According to rev-vdW-DF2, Al5Co2 in No. 194 has a longitudinal acoustic velocity (v_L) of 7.44 km/s, a shear-wave speed of 4.41 km/s and a θ_D of 607 K. Experimentally, it has a Debye temperature of 601 K (single crystal, calorimetric, relaxation calorimetry). According to PBE0, K2CuIn3Se6 in C2/c has a calculated energy gap of 2.50 eV.